Calculated properties

r2SCAN+U+rVV10 gives orthorhombic InCrO3 (space group No. 62) a maximum local magnetic moment of 2.40 Bohr magnetons, a magnetization of 0.00 T and a ferromagnetic stabilization energy relative to the lowest competing magnetic order of -18 meV per magnetic atom. In experiments on it, the ordered moment is 2.5 μB (for Cr, at 1.5 K, by neutron diffraction, on a polycrystal).
GGA-PBEsol gives monoclinic La2IrO6 (space group No. 14) a maximum local magnetic moment of 0.97 Bohr magnetons, a magnetization of 0.00 T and a ferromagnetic stabilization energy relative to the lowest competing magnetic order of -57 meV per magnetic atom.
r²SCAN predicts that double perovskite La2MnTiO6 has a maximum local magnetic moment of 4.09 Bohr magnetons, a magnetization of 0.00 T and a ferromagnetic stabilization energy relative to the lowest competing magnetic order of -9 meV per magnetic atom.
r²SCAN predicts that Mg15Hf48MnN16 (space group Fmm2) (remark: the magnetic order is undecided) has a maximum local magnetic moment of 3.74 Bohr magnetons, a magnetization of 0.00 T, an absolute DOS spin polarization at E_F of 0.00 % and a ferromagnetic stabilization energy relative to the lowest competing magnetic order of -2 meV per magnetic atom.
r²SCAN gives triclinic Cu16FeGa15Se24S8 (space group No. 1) a maximum local magnetic moment of 3.48 Bohr magnetons, a magnetization of 0.00 T and a ferromagnetic stabilization energy relative to the lowest competing magnetic order of -3 meV per magnetic atom.
r2SCAN+U gives orthorhombic NaV2O4 (space group No. 62) a maximum local magnetic moment of 1.46 Bohr magnetons, a magnetization of 0.49 T and a ferromagnetic stabilization energy relative to the lowest competing magnetic order of 16 meV per magnetic atom.
r2SCAN+U gives triclinic Cu8Mn7SnO16 (space group No. 2) (remark: the magnetic order is undecided) a maximum local magnetic moment of 3.81 Bohr magnetons, a magnetization of 0.15 T, an absolute DOS spin polarization at E_F of 100 % and a ferromagnetic stabilization energy relative to the lowest competing magnetic order of -10 meV per magnetic atom.
r2SCAN+U gives orthorhombic V2O3 (space group No. 73) (remark: the magnetic order is undecided) a maximum local magnetic moment of 1.54 Bohr magnetons, a magnetization of 0.00 T and a ferromagnetic stabilization energy relative to the lowest competing magnetic order of -3 meV per magnetic atom. When V2O3 (monoclinic, C2/c) is measured, the ordered moment is 1.2 μB (for V, antiferromagnetic phase).
r2SCAN+U predicts that KLi2FeO3 (space group Cmcm) has a maximum local magnetic moment of 3.65 Bohr magnetons, a magnetization of 0.00 T and a ferromagnetic stabilization energy relative to the lowest competing magnetic order of -157 meV per magnetic atom.
r2SCAN0 predicts that Hf7Sn8TaF48 (space group I4/mmm) (remark: the magnetic order is undecided) has a maximum local magnetic moment of 0.39 Bohr magnetons and a magnetization of 0.01 T.
r²SCAN predicts that monoclinic Mg2NiO3 (space group No. 12) has a maximum local magnetic moment of 1.64 Bohr magnetons, a magnetization of 0.00 T and a ferromagnetic stabilization energy relative to the lowest competing magnetic order of -3 meV per magnetic atom.
r²SCAN predicts that monoclinic Cr7Se8 (space group No. 12) has a maximum local magnetic moment of 3.61 Bohr magnetons, a magnetization of 1.03 T, an absolute DOS spin polarization at E_F of 100 % and a ferromagnetic stabilization energy relative to the lowest competing magnetic order of 33 meV per magnetic atom.
r²SCAN gives orthorhombic MnZn5 (space group No. 65) (remark: the magnetic order is undecided) a maximum local magnetic moment of 3.61 Bohr magnetons, a magnetization of 0.00 T, an absolute DOS spin polarization at E_F of 0.00 % and a ferromagnetic stabilization energy relative to the lowest competing magnetic order of -7 meV per magnetic atom.
GGA-PBEsol predicts that Y16Hf15AsO56 (space group R-3m) (remark: the magnetic order is undecided) has a maximum local magnetic moment of 0.17 Bohr magnetons and a magnetization of 0.01 T.
r2SCAN+U predicts that Ca8La8Mn7Fe8SiO48 (space group P1) has a maximum local magnetic moment of 3.92 Bohr magnetons, a magnetization of 0.79 T and a ferromagnetic stabilization energy relative to the lowest competing magnetic order of 6 meV per magnetic atom.
r²SCAN predicts that delafossite AgNiO2 (space group No. 166) (remark: the magnetic order is undecided) has a maximum local magnetic moment of 0.98 Bohr magnetons, a magnetization of 0.26 T, an absolute DOS spin polarization at E_F of 100 % and a ferromagnetic stabilization energy relative to the lowest competing magnetic order of 1 meV per magnetic atom. Experimentally, AgNiO2 (2H delafossite, charge-ordered tripled cell, P6322) has an ordered moment of 1.552 μB (for Ni, 4 K, neutron powder diffraction).
r2SCAN+rVV10 gives orthorhombic CeTe2S (space group No. 63) (remark: the magnetic order is undecided) a maximum local magnetic moment of 0.97 Bohr magnetons, a magnetization of 0.00 T and an absolute DOS spin polarization at E_F of 0.00 %.
r²SCAN gives Y4IrSi3 (space group Pmm2) (remark: the magnetic order is undecided) a maximum local magnetic moment of 0.07 Bohr magnetons, a magnetization of 0.03 T, an absolute DOS spin polarization at E_F of 6 % and a ferromagnetic stabilization energy relative to the lowest competing magnetic order of 3 meV per magnetic atom.
r²SCAN gives cubic CaGdPt4 (space group No. 216) (remark: the magnetic order is undecided) a maximum local magnetic moment of 7.09 Bohr magnetons, a magnetization of 0.75 T, an absolute DOS spin polarization at E_F of 17 % and a ferromagnetic stabilization energy relative to the lowest competing magnetic order of 0.0 meV per magnetic atom.
r²SCAN predicts that ζ-Mn2N (space group No. 60) has a maximum local magnetic moment of 3.20 Bohr magnetons, a magnetization of 0.00 T, an absolute DOS spin polarization at E_F of 0.00 % and a ferromagnetic stabilization energy relative to the lowest competing magnetic order of -184 meV per magnetic atom. Experiment gives it an ordered moment of 1.6 μB (orthorhombic, for Mn, 120 K).
r²SCAN gives MnPt15Sc16O56 (space group R-3m) (remark: the magnetic order is undecided) a maximum local magnetic moment of 2.58 Bohr magnetons and a magnetization of 0.04 T.
r2SCAN+U gives Cr8HfTi7F48 (space group I4/mmm) a maximum local magnetic moment of 3.14 Bohr magnetons, a magnetization of 0.00 T and a ferromagnetic stabilization energy relative to the lowest competing magnetic order of -2 meV per magnetic atom.
r²SCAN predicts that hexagonal GdInO3 (remark: the magnetic order is undecided) has a maximum local magnetic moment of 6.87 Bohr magnetons, a magnetization of 0.38 T and a ferromagnetic stabilization energy relative to the lowest competing magnetic order of -3 meV per magnetic atom.
r2SCAN+U predicts that orthorhombic MgV4O8 (space group No. 44) has a maximum local magnetic moment of 1.39 Bohr magnetons, a magnetization of 0.00 T and a ferromagnetic stabilization energy relative to the lowest competing magnetic order of -9 meV per magnetic atom.
r²SCAN predicts that CePd2In (space group P63/mmc) (remark: the magnetic order is undecided) has a maximum local magnetic moment of 0.96 Bohr magnetons, a magnetization of 0.14 T and an absolute DOS spin polarization at E_F of 34 %. In experiments on CePd2In (P63/mmc), the ordered moment is 0.11 μB (for Ce, In NMR and NQR in the antiferromagnetic state).
r²SCAN gives orthorhombic Dy3MoO7 (space group No. 20) (remark: 4f moments left out; the magnetic order is undecided) a maximum local magnetic moment of 0.50 Bohr magnetons, a magnetization of 0.08 T and a ferromagnetic stabilization energy relative to the lowest competing magnetic order of 1 meV per magnetic atom.
r²SCAN predicts that orthorhombic Ru7IrO16 (space group No. 71) has a maximum local magnetic moment of 0.70 Bohr magnetons, a magnetization of 0.03 T, an absolute DOS spin polarization at E_F of 6 % and a ferromagnetic stabilization energy relative to the lowest competing magnetic order of -19 meV per magnetic atom.
r2SCAN+U+rVV10 gives tephroite (Mn2SiO4) a maximum local magnetic moment of 4.25 Bohr magnetons, a magnetization of 0.00 T and a ferromagnetic stabilization energy relative to the lowest competing magnetic order of -25 meV per magnetic atom. In the lab, it shows an ordered moment of 5 μB (orthorhombic, for Mn, 4.2 K).
r²SCAN predicts that rhombohedral Ba3Co8Rh2O17 (space group No. 166) has a maximum local magnetic moment of 2.48 Bohr magnetons, a magnetization of 0.14 T, an absolute DOS spin polarization at E_F of 99 % and a ferromagnetic stabilization energy relative to the lowest competing magnetic order of -6 meV per magnetic atom.
r²SCAN predicts that Co2VAl (space group Fm-3m) has a maximum local magnetic moment of 1.12 Bohr magnetons, a magnetization of 0.50 T, an absolute DOS spin polarization at E_F of 100 % and a ferromagnetic stabilization energy relative to the lowest competing magnetic order of 98 meV per magnetic atom. Experiment gives it an ordered moment of 0.92 μB (for Co) and a saturation moment per atom of 0.487 μB (Heusler).
r2SCAN+rVV10 predicts that tetragonal Mg2MnF6 (space group No. 136) (remark: the magnetic order is undecided) has a maximum local magnetic moment of 4.21 Bohr magnetons, a magnetization of 0.57 T and a ferromagnetic stabilization energy relative to the lowest competing magnetic order of 0.0 meV per magnetic atom.
HSE gives orthorhombic NbVO4 (space group No. 60) a maximum local magnetic moment of 1.50 Bohr magnetons, a magnetization of 0.18 T and a ferromagnetic stabilization energy relative to the lowest competing magnetic order of -8 meV per magnetic atom.